face-centered cubic Au, at 4 GPa by PBEsol → cell volume per atom 17 Å³ per atom [observed: Au (Fm-3m) at ambient pressure: volume 16.96 Å³/atom (diffraction)]
Rb4IF3 (Pm-3m) by LDA → cell volume per atom 30 Å³ per atom
MgO2Zn (P-4m2, #115), under biaxial strain of +0.8% in the (100) plane by PBEsol → bulk modulus B0 128 GPa
cubic BaCl2 by PET-OMAD-S (machine-learned potential) → longitudinal sound velocity vl (polycrystalline) 3.457 km s⁻¹, vt (polycrystal) 1.552 km s⁻¹, ΘD (elastic) 164.6 K
AlInO3 (R3m, #160), under biaxial strain of -1.5% in the (0001) plane by rev-vdW-DF2 → cell volume per atom 11 Å³ per atom
WC-type TeZr, uniaxial [0001] strain of +2.4% by WC → average electron speed at the Fermi level 2.612 10⁵ m/s
ScAs (Fm-3m), on the lattice of ScSb by PBEsol (remark: doubtful) → electron-phonon resistivity at 300 K 45 μΩ-cm [observed: unstrained ScAs (Fm-3m): resistivity 219 μΩ cm (powder, 300 K, four-lead)]
wurtzite AlN, (0001)-plane biaxial strain: +4.5%, cell clamped out of plane by PBE → harmonic average of the effective mass of holes over crystal directions 0.604 m_0, strain energy 60.41 meV atom⁻¹, mean in-plane stress σ∥ (positive = tensile) 18.48 GPa
Mg2O3Zn (I4/mmm, #139), under biaxial strain of +0.75% in the (001) plane by PBEsol → effective mass of electrons 0.29 m_0
B32 AlLi, at 15 GPa by PBEsol (remark: doubtful) → DOS within ~0.2 eV of EF 0.158 states/eV per atom
fluoroperovskite CaCsF3 by HSE06@PBE → calculated band-gap energy 9.4 eV
3C-SiC (F-43m), +1% biaxial strain in the (001) plane by GFN1-xTB (tight binding) → harmonic average of the effective mass of holes over crystal directions 0.733 m_0, strain energy 2.432 meV atom⁻¹, mean in-plane stress σ∥ (positive = tensile) 3.415 GPa [observed: unstrained SiC (3C, F-43m): hole mass 0.45 m_e]